Calculated properties

Crystal & Space group & System & measured & Method & Remark & Heat of formation [eV atom⁻¹] \\
\hline
Mg3HgTe4 & R3m & - & - & GGA-PBEsol & - & -0.6 \\
orthorhombic nickel tungstate & Cmmm, orthorhombic & FM & NiWO4 (P2/c): formation enthalpy = -1130 kJ/mol (298 K, Kubaschewski's thermochemical tables) & optB88-vdW & - & -1.9 \\
monoclinic Ti2CoNiSi2 & P21/m, monoclinic & - & - & r²SCAN & - & -0.8 \\
PtAs2 & P-3m1 & started as P31m & PtAs2 (Pa-3): formation enthalpy = -176 kJ/mol (give or take 0.051, at 298 K, from decomposition pressures by torsion effusion) & MACE-MPA-0 (machine-learned potential) & doubtful: it includes the strain energy of another functional's geometry & -0.2 \\
orthorhombic Pt3Fe2Ni & Pmm2, orthorhombic & - & - & MACE-MPA-0 (machine-learned potential) & - & -0.2 \\
cubic BST50 & Fm-3m, cubic & - & - & GGA-PBEsol & - & -3.2 \\
rhombohedral GaAlO3 & R-3c, rhombohedral & - & - & GGA-PBE & doubtful: it includes the strain energy of another functional's geometry & -2.2 \\
tetragonal Re2Al & I4/mmm, tetragonal & - & - & MS2 & - & -0.3 \\